Computed values

Q: What does PBE+D3 give for perovskite rubidium cobalt fluoride?
A: The volume is 14.2 Å³/atom.

Task: estimate the B3LYP result for Li3N [P6/mmm].
Answer: formation energy -0.55 eV/atom
Experiment gives Li3N (P6/mmm) a formation enthalpy of -164.6 kJ/mol, or -0.4265 eV/atom (298 K).

Q: What does SCAN give for zincblende indium phosphide [F-43m] (remark: without LO-TO splitting)?
A: The highest zone-center phonon frequency is 299 cm-1.
In the lab, it shows a highest zone-centre phonon of 302 cm⁻¹ (zinc blende, confocal micro-Raman).

Q: What does revPBE+D3 give for orthorhombic copper germanate?
A: The spin moment of Cu is 0.58 μB.